Calculated properties

CrTaS2Se2 (space group P3m1, no. 156) was studied in r2SCAN+rVV10, where its volume equals 19 Å³/atom.
hcp Au was studied in EAM (force field), where its volume equals 17 Å³/atom. Experimentally, it has a volume of 17.77 Å³/atom (diffraction).
Within PBE+D3(BJ), TaMo2ReS8 (space group P-6m2, no. 187) is found to have a volume of 18 Å³/atom.
Within PBEsol, Ti3MoAl8 (space group Imm2, no. 44) (+1.5% biaxial strain in the (001) plane) is found to have a calculated band gap of 0.0 eV.